{"formula": "Ca1 N2 Ti1", "sg": "Pmmn, No. 59", "case": "NSP calculation", "xc": "r2SCAN meta-GGA", "volume [Å³ per atom]": 13.4, "measured": "Ca1 N2 Ti1 (Pmmn): volume 13.41 Å³/atom (293 K, diffraction)"}